Simulation summary

When orthorhombic PbHgSSe (Pmm2, orthorhombic) is calculated with hybrid DFT (HSE06), the theoretical direct band gap is 1.619 eV.
We ran PET-OMat-S (machine-learned potential) on Mg2Pb (Fm-3m) (+1.5% biaxial strain in the (001) plane) and found that its E_strain is 2.416 meV atom⁻¹ and its direction-averaged in-plane stress σip (positive for tension) is 0.956 GPa.
We ran DFT (PBE) on Sn2GeSi (P3m1) (-0.75% biaxial strain in the (0001) plane) and found that its theoretical electronic band gap is 0.00 eV.
When a sheet of Mo2SSe3 (biaxial in-plane strain ε = +0.8%) is calculated with DFT (r2SCAN) (remark: doubtful), the EA is 4.40 eV.
We ran DFT (PBEsol) on MgO (R-3m) and found that its cell parameter a is 2.969 Å, its cell parameter along the c axis is 59.41 Å, its D_calc is 3.541 g/cm3, its mean NN distance is 2.108 Å and its shortest Mg–X distance (X any atom) is 2.101 Å. When MgO (periclase, Fm-3m) is measured, the density is 3.6 g/cm³ (specific gravity).
When rhombohedral Si7C4Ge3 (R3m, rhombohedral) (at p = 6 GPa) is calculated with PBE+D2, the theoretical electronic band gap is 0.00 eV.
We ran DFT (PBE) on α-quartz GeO2 (P3221) (-1.2% biaxial strain in the (0001) plane) and found that its lowest zone-center optical phonon frequency (negative if imaginary) is 116.7 cm-1, its average electronic part of the relative permittivity is 3.157, its mean long-wavelength refractive index is 1.777 and its refractive index difference ne − no is 0.039. In the lab, unstrained GeO2 (P42/mnm) shows an electronic permittivity of 4.1 (in the basal plane). In the lab, unstrained GeO2 (hexagonal, P3121) shows a size of the birefringence of 0.04. In the lab, unstrained GeO2 (quartz, P3121) shows a refractive index of 1.735.
When rhombohedral HgSn3S4 (R-3m, rhombohedral) is calculated with DFT (PBE), the volume is 24.1 Å³/atom.